ordered W0.5Mo0.5Se0.25Te1.75 (space group P3m1), -1% uniaxial strain along [1-100]; GW (G0W0 from r2SCAN); calculated min. direct gap: 0.886 eV
SrBi2PbO6 (space group R3); SCAN; calculated min. direct gap: 2.099 eV
HfKO6TiY (space group F-43m), at 2 GPa; QSGW; calculated min. direct gap: 4.904 eV
ordered ZnSi0.25Ge0.75O3 (space group Cm), +3% biaxial strain in the (010) plane; r2SCAN; calculated min. direct gap: 3.319 eV
ordered RbTe0.5Se0.5S2 (space group P1), -2.4% uniaxial strain along [001]; r2SCAN; calculated min. direct gap: 1.450 eV
C8H7BrO2Ru (space group P-1), at 6 GPa; GW (G0W0 from r2SCAN); calculated min. direct gap: 4.468 eV
C8H6Br4 (space group P-1); LDA; calculated min. direct gap: 2.911 eV
O4Sn3Zn (space group I4mm); HSE06+D3(BJ); calculated min. direct gap: 2.585 eV; hole eff. mass (directional harmonic avg.): 0.948 m_0
Se (space group C2/c), at 2 GPa; TASK; calculated min. direct gap: 0.949 eV; vs observed: Se (P3221) at ambient pressure: smallest direct gap 1.95 eV (at an unstated temperature)
AlBiO3 (space group C2/m), +2% biaxial strain in the (001) plane, other dimensions held; r2SCAN; calculated min. direct gap: 3.454 eV
Mg2Cd2S3Se (space group R3m); TASK; calculated min. direct gap: 2.933 eV
Au2GeO3 (space group Cc); r2SCAN+D3(BJ); calculated min. direct gap: 0.806 eV
AgAlSe2 (space group Ama2); HSE06; calculated min. direct gap: 0.565 eV; vs observed: AgAlSe2 (I-42d): band gap 2.7 eV (powder, diffuse reflectance)
AlB5N6 (space group P3m1), at 9 GPa; GFN1-xTB (tight binding); calculated min. direct gap: 0.953 eV
Ca4HfO8Pt (space group P2/m), -4.5% biaxial strain in the (010) plane, other dimensions held; HSE06; calculated min. direct gap: 3.112 eV; median photon energy of the optical transitions: 10.66 eV
F5H2NTe (space group P21); GW (G0W0 from PBE); calculated min. direct gap: 6.782 eV